Calculated properties

MgCdSSe (Pmm2, orthorhombic)
functional: revPBE
mean atomic volume: 27.5 Å³ per atom

MgZnIn₄O₈ (F-43m, cubic)
functional: SevenNet-l3i5 (machine-learned potential)
mean atomic volume: 13.3 Å³ per atom

KRbAl₂Ge₂O₈ (P3, trigonal)
functional: SevenNet-0 (machine-learned potential)
mean atomic volume: 16.3 Å³ per atom

K2ZrMoO6 (P4/mmm), at 6 GPa
functional: PET-OMat-S (machine-learned potential)
mean atomic volume: 13.1 Å³ per atom

PrLaNi₂Ge₄ (Immm, orthorhombic)
functional: DFT-PBE
mean atomic volume: 19.3 Å³ per atom

C15 CaAl₂ (Fd-3m, cubic)
functional: PET-MAD-S 1.6 (machine-learned potential)
mean atomic volume: 21.3 Å³ per atom
measured: volume 21.49 Å³/atom (diffraction)

alumotantite (AlTaO₄), -2% uniaxial strain along [010]
functional: DFT-PBEsol
mean atomic volume: 10.0 Å³ per atom
measured: unstrained AlTaO4 (Pbcn): volume 10.06 Å³/atom (diffraction)

MnNi (P-6m2, hexagonal)
functional: DFT (LDA)
remark: not the ground state; doubtful
mean atomic volume: 10.0 Å³ per atom
measured: MnNi (P4/mmm): volume 11.89 Å³/atom (diffraction)